{"compound": "Mg2YCSb", "space_group": "#123", "method": "PET-OMAD-S (machine-learned potential)", "formation energy [eV/atom]": -0.43}
{"compound": "RuCo2NiSi8", "space_group": "#47", "method": "PBEsol", "formation energy [eV/atom]": -0.50}
{"compound": "In3Se2S", "space_group": "Cm", "method": "PBE+D4", "remark": "doubtful: it includes the strain energy of another functional's geometry", "formation energy [eV/atom]": -0.54}
{"compound": "WNi", "space_group": "#166", "method": "SevenNet-l3i5 (machine-learned potential)", "formation energy [eV/atom]": 0.13}
{"compound": "Gd2AgC10", "space_group": "#65", "method": "PBE+U", "formation energy [eV/atom]": 0.45}
{"compound": "Ge2BiSb3Se8", "space_group": "#21", "method": "PET-MAD-S 1.6 (machine-learned potential)", "formation energy [eV/atom]": -0.15}
{"compound": "Ni4Cd3Ge3", "space_group": "#10", "method": "r2SCAN", "remark": "doubtful: it includes the strain energy of another functional's geometry", "formation energy [eV/atom]": -0.11}
{"compound": "ZrGe2SiO8", "space_group": "Pmmm", "method": "SevenNet-l3i5 (machine-learned potential)", "formation energy [eV/atom]": -2.16}
{"compound": "BaNi2GeAs", "space_group": "#12", "method": "PBE", "remark": "doubtful: it includes the strain energy of another functional's geometry", "formation energy [eV/atom]": -0.51}
{"compound": "Mn2PBr", "space_group": "#156", "method": "TPSS", "remark": "doubtful: it includes the strain energy of another functional's geometry", "formation energy [eV/atom]": -0.13}
{"compound": "Sr3GeSe", "space_group": "#156", "method": "MACE-MPA-0 (machine-learned potential)", "formation energy [eV/atom]": -0.87}
{"compound": "SnPbGe2", "space_group": "P-4m2", "method": "LAK", "formation energy [eV/atom]": 0.13}
{"compound": "Ti2GaAl", "space_group": "#65", "method": "PBE", "formation energy [eV/atom]": -0.45}
{"compound": "Hg2GaBC2", "space_group": "#187", "method": "PBEsol", "remark": "doubtful", "formation energy [eV/atom]": 0.96}
{"compound": "Y2Sc2AlInP6", "space_group": "#10", "method": "MACE-MPA-0 (machine-learned potential)", "formation energy [eV/atom]": -0.95}
{"compound": "In5GaP2As4", "space_group": "Cm", "method": "PET-OMAD-S+D3(BJ) (machine-learned potential)", "formation energy [eV/atom]": -0.14}
{"compound": "AsCu3", "space_group": "#221", "method": "LDA+SOC", "formation energy [eV/atom]": 0.04, "observed": "AsCu3 (phase not stated): formation enthalpy -2.8 kcal/mol (298 K)"}
{"compound": "ZrTi3Si2Ge2", "space_group": "Pmm2", "method": "PET-OMAD-S (machine-learned potential)", "formation energy [eV/atom]": -0.57}
{"compound": "Pd4SiGe3", "space_group": "#146", "method": "r2SCAN+rVV10", "remark": "doubtful: it includes the strain energy of another functional's geometry", "formation energy [eV/atom]": -0.28}
{"compound": "scandium monophosphide", "space_group": "#194", "method": "MACE-MPA-0 (machine-learned potential)", "formation energy [eV/atom]": -1.27, "observed": "ScP (Fm-3m): formation enthalpy -343 kJ/mol (298 K, Knudsen effusion at 1767-2209 K)"}
{"compound": "Mo6PtAl", "space_group": "#200", "method": "PBEsol", "formation energy [eV/atom]": -0.20}
{"compound": "AuSbSn2", "space_group": "#164", "method": "PBE", "formation energy [eV/atom]": -0.04}
{"compound": "LaYSc2O6", "space_group": "#164", "method": "PBE", "remark": "doubtful: it includes the strain energy of another functional's geometry", "formation energy [eV/atom]": -3.50}
{"compound": "In4SbAs3", "space_group": "P-43m", "method": "SCAN", "formation energy [eV/atom]": -0.27}